Computed values

Q: What does r²SCAN+D3(BJ) give for BaAl4 in #139 (+4.5% biaxial strain in the (001) plane)?
A: The mean atomic volume is 24.7 A^3/atom.

Task: estimate the r²SCAN result for ordered In0.75Al0.25N in #6 (+2% uniaxial strain along [100], other dimensions held).
Answer: mean nearest-neighbour (NN) spacing 2.035 Å, minimum first-shell distance around In 2.127 Å and longest In bond length in the first coordination shell 2.236 Å

Task: estimate the PET-MAD-S 1.6 (machine-learned potential) result for Ta3VO10 in P-4.
Answer: stiffness matrix element C44 44.66 GPa, isotropic Poisson ratio (VRH) 0.170, speed of sound (longitudinal, polycrystalline) 4.319 km s⁻¹, v_t (polycrystal) 2.723 km s⁻¹ and θ_D from elastic constants 376.3 K

Task: estimate the r²SCAN result for a free-standing 2D crystal of Ga2BiSbSe3Te3 (remark: doubtful).
Answer: electron affinity χ 4.64 eV

Q: What does r²SCAN+D3(BJ) give for BaSnO2Te in #123?
A: The enthalpy of formation is -1.28 eV per atom.

Task: estimate the GGA-PBEsol result for K2BaSnO4 in #12 (+3.6% biaxial strain in the (100) plane, other dimensions held).
Answer: mean nearest-neighbour (NN) spacing 2.323 Å, minimum first-shell distance around Sn 2.064 Å and longest Sn bond length in the first coordination shell 2.279 Å

Q: What does WC give for WMoO6 in P4/mmm (remark: doubtful: it includes the strain energy of another functional's geometry)?
A: The enthalpy of formation is -2.02 eV per atom.

Q: What does r²SCAN give for Li3NbS4 in P-43m (+2.25% biaxial strain in the (001) plane) (remark: doubtful)?
A: The hole effective mass (harmonic mean over directions) is 2.139 m_0.

Q: What does LDA give for β-Co?
A: The mean nearest-neighbour (NN) spacing is 2.420 Å, the lattice parameter a is 3.422 Å and the average distance from the Co site to its 12 nearest neighbors is 2.420 Å.
Measurements on it find a = 3.55 Å (β, fcc).

Task: estimate the RPBE+U result for TiSi2O6 in #21 (-2.25% biaxial strain in the (100) plane, other dimensions held).
Answer: calculated minimum direct band gap 4.873 eV

Task: estimate the HSE06@PBE result for InAlN2 in P3m1 (+4.5% biaxial strain in the (0001) plane).
Answer: calculated band gap 1.79 eV
As measured, Al0.5In0.5N (alloy, wurtzite, P63mc) has an optical gap of 2.56 eV (film, sputtered on sapphire, degenerate n-type 10^20-10^21 cm-3, Burstein-Moss shifted).

Q: What does GGA-PBE give for La3GdPt4Bi4 in P-43m (-0.75% uniaxial strain along [001])?
A: The largest on-site spin moment is 6.957 μB, the E_strained − E_unstrained is 0.515 meV/atom and the σ_uniaxial (tensile > 0) is -0.803 GPa.

Q: What does r²SCAN+rVV10 give for ZnSnO2 in P4mm (at 4 GPa)?
A: The calculated band gap is 0.91 eV.

Q: What does GGA-PBE give for Mg6Se5Te in #156?
A: The θ_D from elastic constants is 234.4 K.

Q: What does GGA-PBE give for Ge4TiSnO8 in P2/m (on the lattice of Ge4HfSnO8)?
A: The calculated band gap is 1.11 eV.

Q: What does GGA-PBEsol give for TaTiNb2Cu4 in P4mm (at 16 GPa)?
A: The average DOS within approximately ±0.2 eV of the Fermi level is 0.812 states/eV per atom.

Task: estimate the GGA-PBE result for ordered Sc0.6Al0.4N in #166 (-3% biaxial strain in the (0001) plane).
Answer: E_strained − E_unstrained 32.34 meV/atom and average in-plane stress (tensile positive) -17.69 GPa

Q: What does GGA-PBE give for PbCdS2 in Cm (-2.25% uniaxial strain along [001])?
A: The longest Pb bond length in the first coordination shell is 3.015 Å and the average transverse strain is 0.779 %.

Task: estimate the HSE06@PBE result for a free-standing 2D crystal of GaTe.
Answer: calculated band gap 2.19 eV

Q: What does GGA-PBE give for In2Cu in Fm-3m?
A: The bulk modulus is 60 GPa.

Q: What does GGA-PBEsol give for Au2In3Sn in #160?
A: The lattice parameter a is 4.639 Å, the unit cell dimension c is 22.85 Å, the ρ is 10.03 g/cm3, the mean nearest-neighbour (NN) spacing is 2.832 Å, the minimum first-shell distance around In is 2.819 Å and the longest In bond length in the first coordination shell is 2.888 Å.

Task: estimate the r²SCAN result for Ta5SbAs3 in Cm (-1% biaxial strain in the (001) plane).
Answer: average DOS within approximately ±0.2 eV of the Fermi level 0.298 states/eV per atom

Q: What does PBE+D3(BJ) give for 2H-WSSe in P63mc (+1% biaxial strain in the (0001) plane) (remark: without LO-TO splitting)?
A: The highest optical phonon frequency at Γ is 412 1/cm.
When WSSe (P3m1) is measured, the highest zone-centre phonon is 422 cm⁻¹ (film, 1 layer, 10 K, Raman).

Task: estimate the LDA result for In2PbGeO4 in P-3m1 (at 4 GPa).
Answer: lattice parameter a 3.089 Å, unit cell dimension c 14.38 Å, ρ 8.018 g/cm3, mean nearest-neighbour (NN) spacing 2.073 Å and average distance from the In site to its 2 nearest neighbors 2.406 Å

Q: What does PBE+D3 give for Hg3STe2 in P3m1 (+1.5% uniaxial strain along [0001]) (remark: without LO-TO splitting)?
A: The highest optical phonon frequency at Γ is 234 1/cm.

Task: estimate the GGA-PBE result for YGaO3 in #12.
Answer: enthalpy of formation -2.72 eV per atom

Q: What does r²SCAN+D3(BJ) give for gray Se?
A: The total energy with respect to the P21/c structure is -18.34 meV/atom.

Task: estimate the revPBE+D3 result for GaSBr in #59.
Answer: shear modulus (VRH average) 23.21 GPa, modulus of elasticity (Hill average) 55.46 GPa and isotropic Poisson ratio (VRH) 0.195

Task: estimate the GGA-PBEsol result for InGaAl2N4 in P3m1 (+1% biaxial strain in the (11-20) plane).
Answer: hole effective mass (harmonic mean over directions) 0.705 m_0, E_strained − E_unstrained 2.464 meV/atom and average in-plane stress (tensile positive) 3.543 GPa

Q: What does SCAN give for rocksalt PbTe in #225?
A: The mean atomic volume is 34.1 A^3/atom.
Measurements on it find a volume of 33.36 Å³/atom (120 K, diffraction).

Q: What does MACE-MPA-0 (machine-learned potential) give for Sn2ZrNbO6 in #25?
A: The mean atomic volume is 15.1 A^3/atom.

Q: What does GGA-PBE give for K2CuAs in #63 (at 1.5 GPa) (remark: doubtful)?
A: The average high-frequency dielectric constant is 6.709 and the n_∞ (orientational average) is 2.590.